First-principles data

| Compound | Symmetry | Case | Functional | Volume per atom [Å3/atom] | experiment |
|---|---|---|---|---|---|
| magnesium copper oxide MgCu$_7$O$_8$ | Pm | - | DFT-PBE | 11.9 | - |
| gallium aluminum antimonide Ga$_2$AlSb$_3$ | P3m1 | - | DFT-PBE | 30.1 | - |
| rock salt NbN | - | - | DFT (LDA) | 10.4 | volume 10.47 Å³/atom (diffraction) |
| manganese sulfide MnS | Fm$\bar{3}$m | at p = 2 GPa | MACE-MPA-0 (machine-learned potential) | 16.2 | MnS (F-43m) at ambient pressure: volume 21.95 Å³/atom (diffraction) |